Computed values

| formula | symmetry | theory | bulk modulus [GPa] | measured |
|---|---|---|---|---|
| Hf5Ge3B | P63/mcm | PBEsol | 151 | - |
| zincblende MgS | - | r²SCAN+rVV10 | 61 | MgS (Fm-3m): bulk modulus = 78.9 GPa (powder, high-pressure equation of state) |
| CaTe | P63/mmc | r2SCAN | 31 | CaTe (Fm-3m): bulk modulus = 42 GPa (powder) |
| Sc5Si6 | Cmmm | r2SCAN | 106 | - |
| CaFe2AsN | Cmcm | r2SCAN | 106 | - |
| Hf6N7Rb | P3m1 | r2SCAN | 197 | - |
| SbTe2V3 | Cmcm | r²SCAN+D4 | 75 | - |
| AgNa7Te4 | P42/nmc | r²SCAN+rVV10 | 24 | - |
| CSc2Se | P63/mmc | r2SCAN | 123 | - |
| S4Te2W3 | C2/c | r²SCAN+rVV10 | 48 | - |
| Ca3MnN3 | Cmcm | r2SCAN | 95 | - |
| ordered Mg0.75Zn0.25O | P4/mmm | r2SCAN | 173 | - |
| L12 Ga3Sc | - | r2SCAN | 83 | - |
| Al2IrLi | Fm-3m | r²SCAN+rVV10 | 150 | - |
| NO2TaTi2 | P3121 | r2SCAN | 251 | - |
| Ca2PPt8 | Amm2 | r2SCAN | 166 | - |